First-principles data

Calculations on Sr3Ti2ZrO9 (P-3m1, No. 164) (+2.4% biaxial strain in the (0001) plane) with rigid-ion Morse (force field) yield a volume per atom of 13.2 Å³/atom.
With mBEEF, we obtain for RuO2 (ruthenium dioxide) (P4_2/mnm, No. 136) (-2.25% biaxial strain in the (001) plane) a volume per atom of 10.1 Å³/atom. Measurements on unstrained RuO2 (P42/mnm) find a volume of 10.46 Å³/atom (diffraction).
With LDA, we obtain for Cs2GeP2 (Ibam, No. 72) (-1.2% biaxial strain in the (100) plane) a volume per atom of 31.3 Å³/atom.
Calculations on Zr2IrPtCu2Al2 (P-4m2, No. 115) with PBEsol yield a volume per atom of 15.5 Å³/atom.
With HSE06, we obtain for Lu2PdAg (P4/mmm) (+0.5% uniaxial strain along [110]) a volume per atom of 21.7 Å³/atom.
With r2SCAN, we obtain for GaAl5P6 (P-4m2) (at 2 GPa) a volume per atom of 20.0 Å³/atom.
Calculations on Ga2Se3 (gallium(III) selenide) (I4_1md, No. 109) (-1.2% biaxial strain in the (001) plane) with LDA yield a volume per atom of 26.5 Å³/atom. In the lab, unstrained Ga2Se3 (Cc) shows a volume of 24.56 Å³/atom (diffraction).
Calculations on HfSSe (P2_1/m, No. 11) with rVV10 yield a volume per atom of 24.4 Å³/atom.
Calculations on Ti2S3 (titanium(III) sulfide) (R-3m, No. 166) with rVV10 (remark: doubtful: it relaxed to a cell whose proportions differ from the given one's by over 8%) yield a volume per atom of 18.2 Å³/atom.
Calculations on infinite-layer CaCuO2 (+2% biaxial strain in the (100) plane) with SOGGA yield a volume per atom of 11.8 Å³/atom.
Calculations on Bi3SbTe4I4 (P3m1, No. 156) with rVV10 yield a volume per atom of 38.6 Å³/atom.
Calculations on Rb2TeBr3Cl3 (Cm, No. 8) with LDA yield a volume per atom of 29.8 Å³/atom.